Compound	Symmetry	Theory	avg. m$_{h}$* at the HSE06 level [mₑ]	lab value
half-Heusler ScAuSn	F-43m	HSE06 with spin-orbit coupling where it matters, averaged at 300 K, over all directions	0.47	-
CuPtSbS$_{3}$	P2$_{1}$2$_{1}$2$_{1}$	HSE06 with spin-orbit coupling where it matters, averaged at 300 K, over all directions	1.08	-
rock-salt PbSe	-	HSE06 with spin-orbit coupling where it matters, averaged at 300 K, over all directions	0.07	hole mass 0.34 m_e (300 K)
TlCuZrSe$_{3}$	Cmcm	HSE06 with spin-orbit coupling where it matters, averaged at 300 K, over all directions	0.48	-
BeGeP2	I-42d	HSE06 with spin-orbit coupling where it matters, averaged at 300 K, over all directions	0.44	-
chalcopyrite CuGaS$_{2}$	I$\bar{4}$2d	HSE06 with spin-orbit coupling where it matters, averaged at 300 K, over all directions	0.85	hole mass 0.69 m_e (single crystal, Hall-effect analysis)
Ag$_{2}$HgSiSeS$_{3}$	Cm	HSE06 with spin-orbit coupling where it matters, averaged at 300 K, over all directions	1.01	-
Ag$_{2}$HgSiTeSe$_{3}$	Cm	HSE06 with spin-orbit coupling where it matters, averaged at 300 K, over all directions	0.68	-
BeTe	F$\bar{4}$3m	HSE06 with spin-orbit coupling where it matters, averaged at 300 K, over all directions	0.37	-
SrZn$_{2}$P$_{2}$	P$\bar{3}$m1	HSE06 with spin-orbit coupling where it matters, averaged at 300 K, over all directions	0.42	-
Zn$_{4}$Te$_{3}$S	Pmm2	HSE06 with spin-orbit coupling where it matters, averaged at 300 K, over all directions	0.37	-
Cu2CdSnTe3Se	Cm	HSE06 with spin-orbit coupling where it matters, averaged at 300 K, over all directions	0.47	-
wurtzite-stannite Cu$_{2}$CdSiSe$_{4}$	-	HSE06 with spin-orbit coupling where it matters, averaged at 300 K, over all directions	0.74	-
chalcopyrite CdSiAs$_{2}$	-	HSE06 with spin-orbit coupling where it matters, averaged at 300 K, over all directions	0.29	-
chalcopyrite CuAlSe2	I-42d	HSE06 with spin-orbit coupling where it matters, averaged at 300 K, over all directions	0.82	-
ZnIn$_{2}$SnP$_{4}$	I$\bar{4}$2m	HSE06 with spin-orbit coupling where it matters, averaged at 300 K, over all directions	0.53	-